Calculated properties

r2SCAN+rVV10 gives MnCd₂MgTe₄ [Pnma, No. 62] a formation energy per atom of -0.62 eV per atom.

DFT-PBE predicts that Sc₅B₄N₃ [P3̄m1, No. 164] has a formation energy per atom of -1.36 eV per atom.

DFT-r2SCAN gives PbCdK₂ [Cmcm, No. 63] a total magnetic moment per atom of 0.00 μB/atom.

r2SCAN+U gives Co₂SbOF₅ [P1̄, No. 2] a ρ_calc of 5.10 g/cc and an energy above the convex hull of competing phases of 35 meV/atom.

DFT-r2SCAN gives InAu₅Y₂ [R3̄m, No. 166] a formation energy per atom of -0.74 eV per atom.

r2SCAN+rVV10 predicts that CuAgSe [P2₁2₁2₁, No. 19] has a bulk elastic modulus of 55 GPa.

r2SCAN+U predicts that VLi₃Te₂O₉ [P1̄, No. 2] has a ρ_calc of 4.17 g/cc and an energy above the convex hull of competing phases of 61 meV/atom.

DFT-r2SCAN gives Cs4PtCN2 [C2/m] a ρ_calc of 4.62 g/cc, an energy above the convex hull of competing phases of 0 meV/atom and a cohesive energy of 3.59 eV per atom.

As measured, VO (Fm-3m) has a volume of 8.74 Å³/atom (diffraction). r2SCAN+U+rVV10 predicts that VO [Cmcm, No. 63] has a mean atomic volume of 9.9 Å^3/atom.

the RPA on formation and cohesion (on PBEsol's orbitals) gives PtLi [P6̄m2, No. 187] a RPA energy of formation ΔE_f of -0.59 eV per atom.

derived from G0W0 from HSE06 gives GaKH₂ [Cmcm, No. 63] a G0W0 correction to the HSE06 band gap of 0.68 eV.

DFT-r2SCAN gives TcTi₂Li [Fm3̄m, No. 225] a formation energy per atom of -0.14 eV per atom.

DFT-PBE predicts that MnSiP2 [I-42d] has a mean atomic volume of 19.2 Å^3/atom.

DFT-PBE predicts that Na3CuGe4 [Pmmn] has a total magnetic moment per atom of 0.00 μB/atom.

r2SCAN+U predicts that ZrNiPr₂O₆ [P2₁/c, No. 14] has a ρ_calc of 6.73 g/cc and an energy above the convex hull of competing phases of 8 meV/atom.

DFT-HSE06 gives AlBe₃LiO₅ [R3m, No. 160] a theoretical E_g (direct) of 9.13 eV.